Relaxed structures from a DFT study of interstitial N in PbZrO3 (Pbam)

They can include metastable forms and reference structures, such as a clean host or a free molecule. Learned potentials proposed many of the starting structures, and made any amorphous part.

A periodic cell (NO48Pb16Zr16, charge -2, net moment 1 μB), relaxed in HSE06 with forces of up to 0.11 eV/Å left:
81
Lattice="-5.9157 0 8.2202 5.9157 0 8.2202 0 11.8259 0" pbc="T T T"
O -0.095 8.879 1.811
O 0.228 2.686 2.104
Zr 1.408 4.436 2.109
Zr -1.417 7.343 2.113
Zr 1.473 10.303 2.132
O -0.087 5.794 2.232
O -0.189 11.666 2.331
O -1.816 1.694 4.101
Pb -1.831 4.394 4.108
O 1.308 10.023 4.137
Pb 1.318 1.708 4.236
O 1.732 4.07 4.177
O -1.6 7.671 4.162
Pb 1.83 7.33 4.342
Pb -1.153 10.339 4.303
O 2.998 5.858 5.777
O -0.052 11.771 5.835
O 0.12 2.777 5.928
O -2.948 5.867 5.853
O -2.954 11.772 6.122
Zr 4.413 1.407 6.21
Zr -1.515 1.46 6.191
O 0.094 5.94 6.17
Zr -1.395 7.349 6.212
Zr -4.379 10.37 6.192
Zr 1.519 10.374 6.213
O 2.989 11.734 6.16
O 2.709 8.653 6.272
O -0.229 8.996 6.308
O -2.834 3.031 6.436
O -3.191 8.699 6.393
O 3.093 3.043 6.524
Zr 1.417 4.387 6.458
O 4.787 1.236 8.249
O -1.228 1.274 8.241
Pb 4.322 4.296 8.236
O -4.409 4.572 8.248
O 2.274 5.226 8.242
O -1.763 7.159 8.246
O 4.234 7.235 8.24
O 1.186 10.46 8.247
O -4.786 10.621 8.229
O 0.507 3.699 8.315
Pb -1.779 4.336 8.295
Pb -4.096 7.498 8.298
Pb 1.787 7.52 8.265
Pb 4.739 10.216 8.304
Pb -1.185 10.268 8.436
Pb -4.61 1.408 8.473
Pb 1.183 1.493 8.471
O 3.203 3.118 9.919
O -2.799 3.042 10.032
O -3.078 8.804 10.022
Zr 1.465 4.45 10.089
O -0.121 8.859 10.087
O -3.19 0.081 10.193
O 2.845 8.775 10.15
O 2.761 0.087 10.315
Zr 4.362 1.386 10.314
Zr -1.408 7.317 10.327
Zr 1.511 10.31 10.339
Zr -1.587 1.386 10.36
N 0.294 2.598 10.426
O 0.003 5.852 10.362
O -2.997 5.876 10.547
O -0.256 11.564 10.478
O 2.945 5.933 10.739
O 1.767 4.043 12.303
O -1.643 7.659 12.341
O -1.758 1.641 12.372
Pb 1.414 1.717 12.365
Pb -1.856 4.364 12.417
Pb 1.847 7.297 12.413
O 1.283 10.035 12.364
Pb -1.136 10.327 12.494
O -0.049 11.781 14.062
O 0.05 5.924 14.204
O 0.117 2.827 14.301
Zr 1.42 4.4 14.422
Zr -1.391 7.329 14.416
O -0.236 9.009 14.567

A periodic cell (NO48Pb16Zr16, charge +1), relaxed in HSE06 with forces of up to 0.17 eV/Å left:
81
Lattice="-5.9157 0 8.2202 5.9157 0 8.2202 0 11.8259 0" pbc="T T T"
O 0.199 2.842 1.774
O -0.213 8.982 1.799
Zr 1.411 4.49 2.036
Zr 1.358 10.254 2.037
Zr -1.457 7.363 2.051
O -0.032 5.908 2.153
O 0.024 0.02 2.344
O -1.327 1.811 4.093
O 1.637 4.151 4.08
Pb -1.837 4.416 4.064
Pb 1.826 7.404 4.119
O -1.635 7.757 4.1
O 1.2 9.931 4.118
Pb 1.052 1.626 4.211
Pb -1.165 10.366 4.205
O 0.012 0.026 5.79
O -2.942 5.912 5.8
O 2.97 5.917 5.802
O 0.027 5.96 6.033
O 2.985 11.821 5.985
Zr 4.39 1.485 6.113
Zr 1.435 4.5 6.148
Zr -1.42 7.369 6.144
Zr 1.542 10.389 6.118
O -2.927 11.814 6.098
Zr -1.546 1.487 6.181
O 0.246 2.822 6.235
Zr -4.365 10.384 6.18
O -3.196 8.707 6.317
O 2.732 8.734 6.331
O -2.77 3.099 6.369
O 3.151 3.086 6.351
O -0.259 9.064 6.409
Pb 1.267 1.561 8.129
Pb 4.662 10.292 8.131
O 4.717 1.175 8.186
O -1.043 1.333 8.161
Pb -4.8 1.588 8.219
Pb 4.148 4.343 8.217
Pb -1.793 4.41 8.208
O 1.775 4.713 8.204
O -4.117 4.753 8.201
O -1.799 7.117 8.196
O 4.135 7.129 8.2
Pb -4.134 7.455 8.214
Pb 1.771 7.51 8.21
Pb -1.115 10.279 8.224
O -4.856 10.504 8.156
O 1.2 10.672 8.182
N -2.967 0.023 9.75
O 0.252 2.832 10.037
O 2.762 8.759 10.023
O -0.173 8.998 9.983
O -2.736 3.104 10.075
O 3.189 3.119 10.059
O -3.146 8.782 10.063
Zr -1.359 1.596 10.249
Zr 4.378 1.445 10.262
Zr 1.438 4.508 10.265
Zr -1.423 7.388 10.261
Zr 1.539 10.388 10.267
O 2.936 0.032 10.367
O -0.027 5.901 10.366
O -0.028 0 10.577
O -2.967 5.936 10.562
O 2.95 5.924 10.619
O -2.956 0.03 10.994
Pb 1.177 1.481 12.337
O -1.183 1.924 12.336
O 1.63 4.088 12.319
Pb -1.83 4.465 12.268
O -1.636 7.701 12.305
O 1.332 10.034 12.311
Pb 1.83 7.45 12.401
Pb -1.06 10.246 12.453
O 0.019 0.013 14.007
O 0.032 5.941 14.246
Zr 1.431 4.469 14.36
Zr -1.423 7.341 14.373
O -0.268 9.047 14.452
O 0.219 2.825 14.671

A periodic cell (NO48Pb16Zr16, charge +5), relaxed in DD-RSH-CAM with forces of up to 0.23 eV/Å left:
81
Lattice="-5.9157 0 8.2202 5.9157 0 8.2202 0 11.8259 0" pbc="T T T"
O 0.424 2.617 1.778
O -0.171 9.045 1.848
Zr 1.389 4.574 1.966
Zr -1.39 7.386 2.021
O -0.06 5.87 2.239
O -0.05 11.807 2.446
Pb 1.386 1.483 3.783
O 1.72 4.04 4.03
Pb -1.09 10.267 3.974
O -1.524 1.845 4.115
Pb -1.801 4.665 4.071
O -1.663 7.587 4.091
O 1.311 10.053 4.103
Pb 1.819 7.577 4.289
O -3.122 0.21 5.914
O 2.986 5.821 5.915
Zr -1.343 1.383 6.025
Zr 1.417 4.425 6.042
O -2.894 5.777 5.96
Zr 4.319 1.419 6.095
O -0.02 5.873 6.095
Zr -1.431 7.396 6.124
Zr -4.337 10.409 6.135
O -0.082 11.727 6.056
O 2.991 11.777 6.068
O 2.75 8.679 6.211
Zr 1.549 10.383 6.175
O -0.126 8.908 6.333
O 0.075 2.857 6.427
O -3.11 8.812 6.379
O 3.059 2.976 6.5
O -2.738 2.928 7.088
O 4.739 1.14 8.219
O -1.907 1.288 8.218
Pb -5 1.401 8.217
Pb 1.476 1.921 8.219
N -2.869 2.223 8.218
Pb 3.979 4.439 8.218
O 1.597 4.491 8.217
Pb -1.15 4.752 8.217
O -4.45 4.869 8.217
O -1.724 7.208 8.218
O 4.151 7.266 8.218
Pb -4.071 7.477 8.219
Pb 1.746 7.614 8.222
Pb -1.083 10.078 8.22
O 1.334 10.273 8.218
Pb 4.699 10.259 8.221
O -4.753 10.998 8.218
O -2.738 2.927 9.349
O 3.06 2.978 9.936
O 0.075 2.858 10.009
O -3.106 8.817 10.053
O -0.125 8.907 10.101
O 2.752 8.681 10.225
Zr 4.32 1.419 10.342
O -0.021 5.873 10.338
Zr -1.432 7.397 10.313
Zr -4.336 10.408 10.302
Zr 1.549 10.384 10.263
Zr -1.343 1.383 10.412
Zr 1.416 4.426 10.393
O -0.083 11.728 10.376
O 2.989 11.78 10.367
O -3.123 0.211 10.523
O -2.896 5.78 10.474
O 2.984 5.822 10.52
Pb 1.821 7.58 12.154
O -1.523 1.845 12.322
O -1.663 7.588 12.345
O 1.311 10.055 12.333
O 1.719 4.041 12.405
Pb -1.8 4.668 12.362
Pb -1.092 10.266 12.468
Pb 1.386 1.482 12.653
O -0.048 11.808 13.991
O -0.058 5.873 14.196
Zr -1.391 7.386 14.417
Zr 1.389 4.575 14.469
O -0.175 9.048 14.584
O 0.426 2.617 14.657

A periodic cell (NO48Pb16Zr16, charge +4, net moment 1 μB), relaxed in DD-RSH-CAM with forces of up to 0.12 eV/Å left:
81
Lattice="-5.9157 0 8.2202 5.9157 0 8.2202 0 11.8259 0" pbc="T T T"
O 0.491 2.721 1.813
O -0.214 9.036 1.847
Zr 1.494 4.737 2.115
Zr -1.408 7.383 2.053
O -0.024 5.926 2.164
O -0.022 11.796 2.492
Pb -1.867 4.267 4.015
O -1.348 1.774 4.128
O 1.669 4.192 4.111
O -1.657 7.644 4.107
O 1.295 10.022 4.129
Pb -1.089 10.327 4.072
Pb 1.888 7.638 4.199
Pb 1.088 1.455 4.372
O -0.096 11.783 5.87
O 2.797 0.1 6.047
O 2.981 5.903 5.953
Zr 4.268 1.398 6.091
Zr 1.394 4.501 6.138
O -2.933 5.912 6.137
Zr -1.416 7.398 6.107
Zr -1.566 1.505 6.211
Zr -4.459 4.497 6.233
O -0.057 5.863 6.211
Zr 1.505 10.355 6.206
O 0.237 2.777 6.314
O 3.244 3.134 6.297
O -2.706 3.16 6.345
O 2.777 8.739 6.285
O -3.244 0.262 6.382
O -0.143 8.962 6.354
O -3.041 8.862 6.462
Pb -4.87 1.082 7.584
Pb -1.752 4.62 7.945
O -1.157 1.307 8.245
O 4.827 1.282 8.219
Pb 1.146 1.686 8.244
Pb 4.09 4.294 8.237
O 1.752 4.482 8.231
O 4.15 7.273 8.225
Pb -4.048 7.497 8.182
Pb 1.812 7.506 8.153
Pb -1.176 10.161 8.175
Pb 4.736 10.162 8.219
O 1.219 10.458 8.237
O -4.154 4.723 8.275
O -1.707 7.239 8.257
O -4.777 10.826 8.266
N -4.391 2.073 9.572
O -3.274 2.64 9.896
O 0.201 2.803 10.204
O 3.281 3.091 10.179
O -3.182 8.73 10.167
O 2.688 8.662 10.182
O -0.253 9.068 10.22
Zr -1.448 1.298 10.281
Zr 4.378 1.329 10.285
Zr 1.398 4.494 10.272
Zr -1.395 7.357 10.292
Zr -4.373 10.396 10.308
Zr 1.555 10.369 10.262
O 2.975 11.799 10.348
O 0.111 6.014 10.416
O 2.952 5.905 10.547
O -2.81 11.661 10.457
O 0.015 11.805 10.543
O -2.836 5.858 10.552
Pb 1.819 7.371 12.057
Pb -1.192 10.234 12.098
Pb 1.126 1.691 12.242
O -1.314 1.757 12.325
O 1.333 10.091 12.338
O 1.676 4.152 12.354
O -1.639 7.697 12.369
Pb -1.792 4.479 12.606
O -0.089 5.792 14.27
Zr 1.484 10.235 14.296
O -0.051 11.812 14.251
Zr -1.37 7.349 14.411
O 0.372 2.686 14.566
O -0.062 8.938 14.706

A periodic cell (NO48Pb16Zr16, charge +3), relaxed in DD-RSH-CAM:
81
Lattice="-5.9157 0 8.2202 5.9157 0 8.2202 0 11.8259 0" pbc="T T T"
O -0.291 9.11 2.044
O 0.205 0.513 2.066
N 0.905 1.542 2.071
O 0.24 2.582 2.068
O -0.033 5.844 2.125
Zr -1.378 7.314 2.066
O -1.453 1.61 4.059
O 1.682 4.254 4.114
Pb -1.89 4.381 4.075
O -1.627 7.696 4.115
O 1.208 10.255 4.103
Pb -1.162 10.019 4.155
Pb 1.845 7.366 4.349
Pb 1.472 1.553 4.794
O -2.915 5.886 5.987
O 2.967 5.931 5.955
O 0.087 6.021 6.037
O 2.896 0.039 6.106
Zr -1.519 1.409 6.057
O 3.099 3.035 6.141
O 0.069 0.104 6.175
O 0.143 2.878 6.176
Zr 1.38 4.515 6.181
Zr -1.427 7.314 6.164
O 2.721 8.717 6.199
O -0.253 9.055 6.157
Zr -4.398 10.322 6.153
Zr 1.494 10.343 6.174
O -3.028 0.041 6.264
Zr 4.416 1.366 6.263
O -2.863 2.975 6.342
O -3.141 8.758 6.316
Pb -4.407 1.481 7.584
Pb 4.087 4.116 8.121
Pb -4.035 7.557 8.142
O -1.346 1.632 8.239
Pb -1.793 4.039 8.229
O -4.198 4.451 8.249
O 1.756 4.507 8.218
O -1.649 7.47 8.227
O 4.21 7.499 8.247
Pb 1.81 7.649 8.242
Pb -1.211 10.095 8.23
O 1.221 10.146 8.222
Pb 4.782 10.063 8.174
O 4.475 1.681 8.284
O -4.72 10.249 8.261
Pb 0.96 1.472 8.444
O 0.027 0.119 10.176
O -2.726 3.131 10.244
O 3.133 3.186 10.239
O -3.145 8.693 10.175
O 2.861 11.773 10.241
Zr -1.672 1.35 10.306
Zr 4.038 1.454 10.296
O 0.194 2.883 10.264
Zr 1.399 4.528 10.253
Zr -4.347 4.614 10.295
Zr -1.407 7.334 10.3
O 2.655 8.68 10.261
O -0.307 9.083 10.281
Zr -4.303 10.221 10.294
Zr 1.438 10.343 10.309
O -2.903 11.651 10.293
O 0.111 6.046 10.384
O -2.939 5.958 10.458
O 2.987 5.943 10.619
Pb 1.83 7.412 12.146
Pb 1.013 1.758 12.232
O -1.331 1.627 12.35
O 1.663 4.203 12.345
Pb -1.847 4.172 12.383
O -1.621 7.674 12.361
Pb -1.204 10.042 12.375
O 1.197 10.206 12.355
O 0.182 2.832 14.4
Zr 1.428 4.515 14.411
O 0.022 5.923 14.408
Zr -1.394 7.292 14.404
O 0.047 0.06 14.509
O -0.249 9.036 14.464

A periodic cell (NO48Pb16Zr16, charge +2, net moment 1 μB), relaxed in DD-RSH-CAM with forces of up to 0.14 eV/Å left:
81
Lattice="-5.9157 0 8.2202 5.9157 0 8.2202 0 11.8259 0" pbc="T T T"
O 0.257 2.751 2.023
Zr 1.432 4.491 2.039
Zr -1.394 7.283 2.009
O -0.14 8.913 1.981
O -0.032 11.712 2.004
O -0.066 5.799 2.131
Pb -1.365 10.21 3.515
Pb -1.852 4.419 3.906
Pb 1.167 1.772 4.049
O -1.204 1.559 4.09
O 1.64 4.102 4.083
Pb 1.866 7.509 4.131
O -1.66 7.578 4.077
O 1.422 10.131 4.094
O 2.947 5.83 5.821
O -2.942 5.842 5.934
O 2.994 0.011 6.128
O -3.057 0.176 6.118
Zr -1.584 1.532 6.129
Zr 1.379 4.48 6.143
O 0.033 5.949 6.066
Zr -1.523 7.24 6.131
O 2.73 8.622 6.135
N -0.996 10.256 6.106
Zr 1.746 10.35 6.13
Zr -4.243 10.441 6.128
O 0.297 2.688 6.151
O -2.749 3.087 6.226
O 3.252 3.098 6.151
O -3.218 8.641 6.177
O -0.234 9.158 6.185
O -0.208 11.349 6.151
Pb 4.931 10.265 8.015
O -1.199 1.572 8.169
O 4.684 1.639 8.189
Pb -4.707 1.718 8.211
Pb 4.106 4.113 8.187
O -4.25 4.316 8.187
O 1.709 4.301 8.176
O -1.727 7.319 8.176
O 4.142 7.332 8.193
Pb -4.108 7.724 8.202
O 1.518 10.119 8.179
O -4.574 10.157 8.171
Pb 1.127 1.698 8.265
Pb -1.859 4.22 8.282
Pb 1.786 7.729 8.308
Pb -1.419 10.293 8.77
O -2.772 3.024 10.113
O -3.055 8.793 10.077
O -0.017 11.743 10.108
O 0.25 2.764 10.177
O 3.203 3.075 10.206
Zr 1.405 4.493 10.237
O -0.003 5.87 10.249
Zr -1.417 7.281 10.242
O -0.149 8.938 10.209
Zr 1.539 10.426 10.198
O -2.873 11.758 10.153
Zr 4.422 1.434 10.254
Zr -1.511 1.464 10.277
O 2.799 8.728 10.292
Zr -4.366 10.396 10.319
O 3.018 11.779 10.326
O -2.966 5.869 10.395
O 2.969 5.844 10.479
O -1.203 1.569 12.293
Pb 1.21 1.755 12.324
O 1.643 4.12 12.285
O -1.669 7.588 12.296
Pb 1.846 7.612 12.276
O 1.327 10.154 12.31
Pb -1.841 4.372 12.487
Pb -1.025 10.072 12.472
Zr -1.469 1.419 14.339
Zr 1.431 4.476 14.343
O -0.076 5.787 14.274
O 0.3 2.725 14.354
Zr -1.425 7.261 14.383
O -0.227 8.919 14.377
O -0.055 11.652 14.426

A periodic cell (NO48Pb16Zr16, charge +1, net moment 2 μB), relaxed in DD-RSH-CAM with forces of up to 0.14 eV/Å left:
81
Lattice="-5.9157 0 8.2202 5.9157 0 8.2202 0 11.8259 0" pbc="T T T"
O -0.262 8.972 1.804
O 0.226 2.835 1.874
Zr 1.403 4.507 2.037
Zr -1.469 7.328 2.046
Zr 1.263 10.187 2.041
O -0.025 5.913 2.13
O 0.023 0.021 2.3
Pb -1.873 4.321 4.048
Pb 1.043 1.648 4.12
O -1.328 1.791 4.096
O 1.658 4.169 4.084
Pb 1.869 7.435 4.134
O -1.666 7.715 4.097
O 1.211 9.987 4.107
Pb -1.175 10.307 4.324
O 2.967 5.921 5.827
O 0.002 0.016 5.86
O -2.955 5.927 5.881
O 2.98 0.003 6.04
O 0.026 5.944 6.045
Zr 4.384 1.472 6.118
Zr 1.433 4.511 6.142
Zr -1.406 7.335 6.137
Zr 1.553 10.407 6.125
O -2.933 11.82 6.071
Zr -1.544 1.467 6.169
Zr -4.37 10.406 6.171
O 0.233 2.837 6.257
O -2.756 3.095 6.313
O 3.14 3.072 6.336
O -3.194 8.731 6.278
O 2.742 8.75 6.308
O -0.255 9.044 6.295
Pb 1.241 1.629 8.049
Pb 4.687 10.227 8.066
O 4.702 1.321 8.192
O -1.104 1.386 8.18
Pb -4.809 1.66 8.225
Pb 4.106 4.257 8.22
Pb -1.85 4.351 8.171
O -4.151 4.627 8.201
O 1.776 4.622 8.196
O -1.764 7.238 8.196
O 4.135 7.215 8.189
Pb -4.073 7.512 8.18
Pb 1.813 7.599 8.215
Pb -1.106 10.205 8.231
O -4.804 10.463 8.174
O 1.213 10.524 8.186
N -2.966 0.014 9.8
O 0.295 2.849 10.048
O -2.686 3.123 10.105
O 3.219 3.124 10.101
O -3.2 8.754 10.09
O 2.737 8.752 10.058
O -0.209 9.015 10.084
Zr -1.262 1.659 10.25
O 2.941 0.027 10.349
Zr 4.376 1.413 10.26
Zr 1.442 4.544 10.257
Zr -1.419 7.373 10.261
Zr 1.548 10.412 10.265
O -0.027 5.909 10.35
O -0.012 0.011 10.544
O -2.964 5.931 10.539
O 2.95 5.924 10.552
O -2.946 0.03 11.035
O -1.195 1.877 12.324
O 1.663 4.132 12.311
Pb -1.869 4.444 12.259
O -1.658 7.684 12.309
O 1.334 10.06 12.318
Pb 1.17 1.516 12.445
Pb 1.865 7.515 12.406
Pb -1.043 10.217 12.372
O 0.024 0.023 14.069
Zr 1.417 4.49 14.349
O 0.026 5.944 14.257
Zr -1.418 7.326 14.369
O -0.249 9.027 14.473
O 0.217 2.839 14.554

A periodic cell (NO48Pb16Zr16, net moment 1 μB), relaxed in DD-RSH-CAM:
81
Lattice="-5.9157 0 8.2202 5.9157 0 8.2202 0 11.8259 0" pbc="T T T"
O 0.043 0.073 1.901
O 0.205 2.876 1.949
Zr 1.421 4.553 2.049
O -0.004 5.949 2.012
O -0.235 9.034 1.967
Zr -1.445 7.331 2.055
Zr 1.434 10.38 2.053
O -1.281 1.684 4.087
O 1.673 4.247 4.074
O -1.664 7.636 4.081
O 1.185 10.095 4.102
Pb 1.124 1.776 4.224
Pb 1.843 7.631 4.197
Pb -1.829 4.237 4.26
Pb -1.165 10.087 4.269
O -2.957 5.929 5.92
O 2.961 0.011 6.049
O 2.964 5.923 6.011
O 0.003 0.019 6.071
Zr 4.382 1.413 6.148
O 0.235 2.855 6.078
O -2.725 3.116 6.105
O 3.177 3.093 6.089
O -0.008 5.915 6.097
O -3.192 8.736 6.104
O 2.737 8.755 6.092
O -0.243 9.003 6.134
Zr 1.534 10.44 6.147
O -2.955 0.013 6.172
Zr -1.526 1.41 6.17
Zr 1.439 4.537 6.157
Zr -1.419 7.321 6.179
Zr -4.39 10.444 6.17
O 4.603 1.684 8.183
O -1.184 1.786 8.158
Pb 1.166 1.776 8.249
O 1.686 4.245 8.186
O -4.193 4.341 8.192
O -1.719 7.511 8.193
O 4.237 7.605 8.184
O -4.729 10.069 8.157
O 1.312 10.173 8.18
Pb -4.821 1.714 8.344
Pb -1.814 4.189 8.304
Pb 4.108 4.162 8.335
Pb -4.097 7.661 8.309
Pb 1.811 7.697 8.332
Pb -1.093 10.139 8.348
Pb 4.752 10.075 8.253
N -2.96 0.019 9.596
O -0.049 11.775 10.117
O 2.954 0.02 10.246
O 0.245 2.812 10.19
O -2.721 3.087 10.201
O 3.184 3.101 10.185
O -0.004 5.893 10.231
O 2.955 5.93 10.179
O -3.186 8.775 10.198
O 2.746 8.764 10.174
O -0.196 8.973 10.167
Zr 4.373 1.413 10.284
Zr -1.43 1.475 10.273
Zr 1.446 4.521 10.276
O -2.963 5.934 10.257
Zr -1.418 7.3 10.267
Zr 1.546 10.44 10.284
O -2.958 0.016 10.936
O -1.182 1.755 12.324
O 1.666 4.22 12.3
O -1.672 7.609 12.294
O 1.282 10.174 12.306
Pb -1.838 4.217 12.423
Pb -1.121 10.078 12.439
Pb 1.165 1.764 12.493
Pb 1.83 7.604 12.496
O 0.004 0.017 14.295
O 0.021 5.947 14.312
O -0.234 9.002 14.294
O 0.24 2.856 14.356
Zr 1.425 4.532 14.397
Zr -1.436 7.316 14.378

A periodic cell (NO48Pb16Zr16, charge -1), relaxed in DD-RSH-CAM with forces of up to 0.11 eV/Å left:
81
Lattice="-5.9157 0 8.2202 5.9157 0 8.2202 0 11.8259 0" pbc="T T T"
O -0.172 8.989 1.761
O 0.205 2.809 1.99
Zr 1.395 4.497 2.059
O 0.016 5.944 2.131
Zr -1.426 7.364 2.066
Zr 1.484 10.426 2.063
O -0.044 0.005 2.56
Pb 1.839 7.618 4.041
Pb 1.057 1.594 4.069
O -1.352 1.815 4.138
O 1.655 4.18 4.125
Pb -1.912 4.466 4.102
O -1.601 7.602 4.097
O 1.268 10.034 4.129
Pb -1.118 10.406 4.236
O -2.921 5.858 5.922
O -0.037 11.807 5.878
O -2.989 0.019 6.034
O 3.018 5.831 5.968
O -0.012 5.933 6.136
O -3.218 8.661 6.094
O 2.962 11.825 6.058
Zr -1.576 1.476 6.167
Zr 4.361 1.465 6.165
Zr 1.391 4.514 6.164
Zr -1.436 7.374 6.157
Zr -4.432 10.425 6.173
Zr 1.559 10.409 6.168
O 2.727 8.722 6.286
O -0.233 9.026 6.329
O 0.17 2.854 6.365
O 3.116 3.044 6.4
O -2.791 3.086 6.374
O -1.227 1.324 8.229
O 4.77 1.28 8.228
Pb -4.712 1.633 8.224
Pb 1.116 1.73 8.223
Pb -1.877 4.31 8.217
Pb 4.031 4.325 8.223
O -4.201 4.624 8.228
O 1.723 4.591 8.228
O 4.098 7.237 8.229
O -1.807 7.402 8.228
Pb -4.158 7.584 8.216
Pb 1.804 7.578 8.226
O -3.933 10.056 8.228
Pb -1.118 10.207 8.223
Pb 4.664 10.193 8.227
O 1.238 10.465 8.227
N -5.007 11.02 8.229
O 0.176 2.85 10.099
O -2.784 3.096 10.085
O 3.126 3.055 10.067
O -0.231 9.026 10.123
O 2.728 8.726 10.17
Zr -1.578 1.479 10.285
Zr 4.358 1.463 10.287
Zr 1.387 4.518 10.288
O -0.023 5.929 10.322
Zr -1.439 7.381 10.296
Zr 1.556 10.407 10.287
O -2.994 0.026 10.423
O 2.955 0.005 10.398
O -3.212 8.671 10.366
O 3.012 5.839 10.492
O -2.928 5.864 10.543
O -0.04 11.809 10.586
Pb -1.119 10.41 12.225
O -1.355 1.815 12.318
O 1.652 4.182 12.328
Pb -1.91 4.472 12.326
O 1.268 10.03 12.328
Pb 1.055 1.592 12.364
O -1.6 7.6 12.36
Pb 1.838 7.617 12.412
O -0.039 0.004 13.895
O 0.027 5.953 14.33
Zr 1.395 4.494 14.392
Zr -1.426 7.36 14.389
O 0.196 2.815 14.471
O -0.174 8.989 14.695

A periodic cell (NO48Pb16Zr16, charge -2, net moment 1 μB), relaxed in DD-RSH-CAM:
81
Lattice="-5.9157 0 8.2202 5.9157 0 8.2202 0 11.8259 0" pbc="T T T"
O 0.154 2.875 1.941
O 0.013 5.947 1.925
O -0.164 8.947 1.872
Zr 1.405 4.464 2.118
Zr -1.423 7.346 2.11
O 0.006 0.045 2.317
O -1.295 1.782 4.122
Pb -1.83 4.098 4.137
O 1.565 4.419 4.144
O -1.675 7.478 4.111
O 1.296 10.046 4.102
Pb 1.019 1.475 4.197
Pb 1.837 7.694 4.168
Pb -1.179 10.293 4.365
O -0.004 11.806 5.727
O -2.785 3.15 5.93
O -2.91 11.767 6.038
O 2.908 0.023 6.063
O 3.124 3.077 6.074
O -3.042 6.009 6.105
O -3.134 8.785 6.092
O 2.748 8.758 6.131
Zr 4.349 1.434 6.179
Zr 1.414 4.505 6.179
O -0.008 5.917 6.236
Zr -1.428 7.305 6.223
O -0.256 9.049 6.184
Zr -4.387 10.38 6.186
Zr 1.55 10.376 6.19
Zr -1.564 1.455 6.335
O 2.919 5.948 6.318
O 0.17 2.791 6.369
O -0.714 0.734 8.224
O 4.448 1.541 8.224
Pb -4.74 1.732 8.237
Pb 1.322 1.709 8.217
N -2.374 2.007 8.232
O -4.201 4.244 8.208
O 1.74 4.26 8.216
O -1.694 7.534 8.233
O 4.236 7.588 8.197
Pb 4.766 9.956 8.217
O -4.675 10.423 8.22
O 1.212 10.376 8.224
Pb -1.832 4.246 8.346
Pb 1.9 7.379 8.328
Pb -1.16 10.149 8.259
Pb 4.081 4.275 8.368
Pb -4.111 7.399 8.524
O 0.137 2.84 10.018
O 2.947 5.928 10.008
Zr -1.555 1.424 10.134
O -3.041 6.001 10.119
O 0.011 5.933 10.207
O 2.781 8.752 10.176
O -0.245 9.038 10.232
Zr 4.358 1.389 10.287
O 3.156 3.115 10.302
Zr 1.385 4.471 10.28
Zr -1.4 7.331 10.29
O -3.206 8.734 10.257
Zr 1.558 10.343 10.297
Zr -4.413 10.423 10.285
O 2.904 0.014 10.38
O -2.929 11.776 10.389
O -2.752 3.212 10.48
O -0.014 11.813 10.715
Pb -1.09 10.331 12.248
Pb 1.029 1.427 12.346
O -1.296 1.789 12.307
O 1.596 4.419 12.279
O -1.715 7.48 12.324
O 1.297 10.069 12.338
Pb -1.813 4.085 12.38
Pb 1.843 7.512 12.629
O 0.001 0.033 14.06
Zr 1.42 4.455 14.364
O 0.016 5.927 14.373
Zr -1.415 7.299 14.367
O 0.168 2.837 14.454
O -0.183 8.975 14.482

A periodic cell (NO48Pb16Zr16, charge -3), relaxed in DD-RSH-CAM with forces of up to 0.11 eV/Å left:
81
Lattice="-5.9157 0 8.2202 5.9157 0 8.2202 0 11.8259 0" pbc="T T T"
O -0.023 11.789 1.849
O -0.167 8.951 1.957
O 0.199 2.76 2.096
Zr 1.423 4.503 2.112
Zr -1.41 7.345 2.123
Zr 1.508 10.319 2.147
O -0.071 5.848 2.173
O -1.404 1.508 4.068
Pb -1.917 4.416 4.116
O 1.284 10.197 4.135
Pb 1.121 1.8 4.226
O 1.683 4.127 4.16
O -1.628 7.631 4.155
Pb 1.825 7.391 4.412
Pb -1.126 10.209 4.47
O -2.96 5.869 5.847
O 2.955 5.913 5.796
O 0.132 2.784 5.952
O -0.072 11.728 6.034
O -0.196 8.942 6.136
Zr -1.547 1.432 6.165
Zr 4.403 1.355 6.234
O 0.083 5.949 6.171
Zr -1.41 7.313 6.219
O 2.706 8.672 6.191
Zr -4.343 10.392 6.174
O -2.902 11.728 6.161
O -2.812 3.055 6.268
O -3.158 8.707 6.276
Zr 1.521 10.412 6.265
O 2.971 11.75 6.254
O 3.141 3.14 6.373
Zr 1.408 4.422 6.467
O -1.32 1.537 8.213
O 4.654 1.588 8.238
O 0.544 3.767 8.224
O -4.421 4.435 8.231
O -1.748 7.292 8.235
O 4.222 7.399 8.242
O -4.677 10.16 8.199
Pb -1.773 4.11 8.318
Pb 4.346 4.138 8.29
O 2.342 5.211 8.265
Pb 1.821 7.507 8.298
Pb -4.065 7.673 8.262
Pb 4.844 10.185 8.335
O 1.241 10.259 8.262
Pb 1.013 1.566 8.537
Pb -1.213 10.285 8.608
Pb -4.618 1.479 8.697
O 3.147 3.081 10.046
O -2.933 2.936 10.072
Zr 1.415 4.445 10.065
O -3.089 8.786 10.087
O -3.075 11.802 10.086
O 2.757 8.697 10.235
O -0.197 8.911 10.197
O -0.19 11.627 10.234
Zr 4.324 1.369 10.29
O 0.06 5.926 10.295
Zr -1.428 7.276 10.325
Zr 1.53 10.31 10.329
O 2.881 11.805 10.27
Zr -1.552 1.441 10.425
O -2.974 5.861 10.446
N 0.178 2.657 10.47
O 2.958 5.928 10.738
Pb 1.205 1.862 12.309
O 1.72 4.139 12.293
Pb 1.874 7.287 12.348
O -1.664 7.622 12.341
O -1.679 1.514 12.411
O 1.227 10.164 12.355
Pb -1.888 4.283 12.62
Pb -1.111 10.168 12.569
O 0.07 2.876 14.182
O -0.014 5.875 14.269
O -0.09 11.706 14.341
Zr 1.407 4.402 14.439
Zr -1.395 7.305 14.42
O -0.245 8.969 14.404
